First-principles data

Q: What does r2SCAN+D3(BJ) give for HfMgO3 (10-11) (R-3) (8.7 Å film)?
A: The calculated band gap is 4.2 eV.

Task: estimate the PBEsol result for SnInBr3 (R-3).
Answer: calculated band gap 1.7 eV

Q: What does HSE06 give for Hf3Mn2S8 (C2/m)?
A: The calculated band gap is 1.5 eV.

Task: estimate the HSE06 result for a (110)-oriented film of AlRu2Mo (about 8 Å thick, with Cu for the outermost Ru).
Answer: calculated band gap 0.0 eV

Task: estimate the HISS result for GdSeO3Cl (010) (Pnma) (7.0 Å film).
Answer: calculated band gap 6.6 eV

Task: estimate the v2-sregTM result for LN-type SnZnO3.
Answer: calculated band gap 1.6 eV
Experiment gives it a band gap of 3.4 eV.

Task: estimate the r²SCAN result for InSiO3 (P-31m).
Answer: calculated band gap 3.6 eV

Q: What does SCAN give for SnPb3MgS5 (11-20) (R3m) (6.1 Å film)?
A: The calculated band gap is 0.7 eV.

Task: estimate the PBEsol result for the (010) surface of SrCaO4 (C2/m) (9.5 Å film).
Answer: calculated band gap 2.1 eV

Task: estimate the CAM-B3LYP result for KRbAl2As2O (P-1).
Answer: calculated band gap 5.2 eV

Task: estimate the HSE06 result for Mg4Pt2Ag5Pd (Cm).
Answer: calculated band gap 0.0 eV

Task: estimate the HSE06 result for PdPt2Fe3 (101) (P4/mmm) (10.4 Å film).
Answer: calculated band gap 0.0 eV

Task: estimate the HSEsol result for Pt2Ti2S5O3 (Cm).
Answer: calculated band gap 0.0 eV

Q: What does B3PW91 give for Zn3Sr4F14 (P-62m)?
A: The calculated band gap is 7.5 eV.

Task: estimate the HSE03 result for CdFrI3 (001) (C2/m) (12.2 Å film).
Answer: calculated band gap 3.9 eV

Q: What does HSE06 give for a free-standing 2D crystal of GaCrSe3 (P21/m) (1 layer)?
A: The calculated band gap is 1.5 eV.

Task: estimate the LDA result for a free-standing 2D crystal of rhombohedral CrCl3 (1 layer).
Answer: calculated band gap 1.6 eV
When CrCl3 (2D monolayer of edge-sharing CrCl6 octahedra, R-3) is measured, the band gap is 2.68 eV (monolayer, film, 4.3 K, scanning tunnelling spectroscopy).

Q: What does HSE12s give for the (110) surface of TiVRuSn (F-43m) (4.4 Å film)?
A: The calculated band gap is 0.0 eV.

Q: What does HSE06 give for the (110) surface of Mg5Ni (P4/mmm) (6.6 Å film)?
A: The calculated band gap is 0.0 eV.

Q: What does LDA (VWN) give for PdSrBa2 (Immm)?
A: The calculated band gap is 0.0 eV.

Q: What does r²SCAN give for the (100) surface of SrMg2In6 (Immm) (8.9 Å film)?
A: The calculated band gap is 0.0 eV.

Q: What does AM05 give for AuAgRbCsSSe (P1) (remark: doubtful: the cells may differ in a second way, such as a distortion that only some of them made, so their differences needn't come from the stated change)?
A: The calculated band gap is 1.9 eV.

Task: estimate the BLYP result for the (110) surface of ScHf3Pt2 (Pmc21) (7.9 Å film).
Answer: calculated band gap 0.0 eV

Q: What does optB86b-vdW give for HfB (001) (Cmcm) (6.4 Å film)?
A: The calculated band gap is 0.0 eV.
When bulk HfB (cubic, Fm-3m) is measured, the band gap is 0 eV (a metal, no gap).

Task: estimate the HSE06 result for InAl7Ir2Ba2 (P2/m).
Answer: calculated band gap 0.0 eV

Q: What does r2SCAN+rVV10 give for Rh2Ta (Cmmm)?
A: The calculated band gap is 0.0 eV.

Q: What does r²SCAN give for the (010) surface of Al2VO5 (Cmcm) (9.3 Å film)?
A: The calculated band gap is 0.0 eV.

Task: estimate the HSE12 result for CuAg9 (101) (P4/m) (10.1 Å film).
Answer: calculated band gap 0.0 eV

Task: estimate the mTASK result for a free-standing 2D crystal of ZrOTe (P4/nmm) (1 layer).
Answer: calculated band gap 1.5 eV

Q: What does HSE03 give for NiPd3PtFe5 (110) (P4mm) (7.5 Å film)?
A: The calculated band gap is 0.0 eV.

Task: estimate the evGW0@r2SCAN result for ilmenite-type MgGeO3 (R-3).
Answer: calculated band gap 7.1 eV
In the lab, MgGeO3 (Pbca) shows an optical gap of 5.68 eV (polycrystal, 295 K, diffuse reflectance).

Task: estimate the HSE06 result for Pd5Se4 (100) (P21/c) (12.9 Å film).
Answer: calculated band gap 0.0 eV